Simulation summary

RPBE gives Re4Si7 in Cm, no. 8 an average volume per atom of 14.1 Å³ per atom. r2SCAN, at 300 K with vibrations predicts that cubic lutetium sesquioxide has an average volume per atom of 14.0 Å³ per atom. When it is measured, the volume is 14.04 Å³/atom (diffraction). vdW-DF-cx gives Ta2Rb3AsS11 in Cc, no. 9 an a of 14.412 Å, a cell parameter along the b axis of 12.776 Å, a unit-cell parameter c of 9.541 Å and a lattice angle β of 98.97 deg. HSE06+D3 gives rocksalt lithium chloride in Fm-3m, no. 225 a shear modulus of a randomly oriented polycrystal of 28.3 GPa, an isotropic Young's modulus of 68.4 GPa, a ν (polycrystalline) of 0.211, an elastic constant C11 of 73.6 GPa, an elastic constant C12 of 22.4 GPa and an elastic constant C13 of 22.4 GPa. Experiment gives it a shear modulus of 20.04 GPa (rock salt, 300 K, Hill average of measured single-crystal constants, ultrasonic pulse), a Young's modulus of 47.97 GPa (NaCl structure, polycrystal, 298 K, Voigt-Reuss-Hill average of single-crystal constants, from single-crystal elastic constants), a Poisson's ratio of 0.217 (rock salt, 300 K, Hill average of single-crystal constants, ultrasonic pulse), a C11 of 48.99 GPa (NaCl type, single crystal, 299 K, adiabatic) and a C12 of 23.1 GPa (single crystal, 300 K). OFR2 gives CdI2-type magnesium diiodide in P-3m1, no. 164 a calculated band gap of 3.85 eV. PBE gives argyrodite (Ag8GeS6) (remark: it relaxed far from the starting structure) an E_f of -0.14 eV/atom. In experiments on it, the formation enthalpy is -310 kJ/mol, or -0.214 eV/atom (298 K, EMF). CAM-B3LYP gives lead(II) chromate in P21/c, no. 14 (using the r²SCAN-relaxed structure) a calculated band gap of 5.70 eV. In experiments on it, the band gap is 2.3 eV. optB88-vdW predicts that BiCdO2Cl in P21/m has an E_f of -1.39 eV/atom.